formula; symmetry; case; method; remark; result; observed
Bi2Se2Te; -; freestanding sheet; rSCAN; -; IP 6.16 eV; -
monoclinic PdReSe2Te2; No. 6; -; r²SCAN+rVV10; -; mean Pd-site bond distance (CN = 6) 2.646 Å; -
monoclinic BaCO3; No. 12; -; MACE-MPA-0 (machine-learned potential); -; V/N 16.5 Å³ per atom; BaCO3 (Pnma): volume = 15.19 Å³/atom (diffraction)
Tl3I2Br; P-6m2; -; PBE; -; "D_calc 6.105 g/cm^3; ⟨dNN⟩ 3.483 Å; a 4.805 Å; cell length c 12.88 Å; mean I-site bond distance (CN = 6) 3.559 Å"; -
monoclinic Ge3C2; No. 8; under biaxial strain of +1.5% in the (001) plane, other dimensions fixed; PBE; -; "average DOS within approximately ±0.2 eV of the Fermi level 0.226 states/eV per atom; E_strained − E_unstrained 3.177 meV/atom; average in-plane normal stress (+ tensile, − compressive) 2.700 GPa"; -
tetragonal LaOCl; P4/nmm; +4.5% biaxial strain in the (100) plane; PBEsol+D3(BJ); -; effective mass of electrons 1.10 m_0; -
NiAl; P-6m2; -; PET-OMat-S (machine-learned potential); -; E_form -0.46 eV/atom; NiAl (Pm-3m): formation enthalpy = -0.64 eV/atom (thermochemical measurement)
NaAu2; Fd-3m; -1.5% biaxial strain in the (001) plane, other dimensions held; PBEsol; -; lowest optical-branch frequency at the BZ center (negative for an imaginary mode) 51.80 cm^-1; -
rhombohedral ordered Ga0.2Al0.8P0.2As0.8; No. 160; (0001) biaxial strain, ε = +1%; PBE; without LO-TO splitting; top zone-centre optical mode 421 cm^-1; -
orthorhombic Mo2RuCoSi2; No. 47; -; BLYP; doubtful: it includes the strain energy of another functional's geometry; E_form 0.02 eV/atom; -
alpha-LiGaO2; -; -; PBE0@PBE; -; calculated lowest direct bandgap 6.645 eV; LiGaO2 (Pna21): optical gap = 5.6 eV (at an unstated temperature, on a sample made by ion exchange)
D022 VNi3; -; under 4 GPa pressure; PBE; -; volume strain εV -1.783 %; -
rhombohedral Ba2OS; No. 166; (0001) biaxial strain, ε = +1%; HSE06@PBE; -; calculated lowest direct bandgap 3.236 eV; -
trigonal Sr2CaO3; No. 164; (0001) biaxial strain, ε = +2.4%; SevenNet-0 (machine-learned potential); -; V/N 17.0 Å³ per atom; -
monoclinic ordered CoGe0.25Si0.75; No. 4; uniaxially strained by +1% along [001]; LDA; doubtful; average DOS within approximately ±0.4 eV of the Fermi level 0.373 states/eV per atom; -
tetragonal PbHfO3; No. 140; -; PBE; -; V/N 14.1 Å³ per atom; PbHfO3 (Pbam): volume = 14.10 Å³/atom (100 K, diffraction)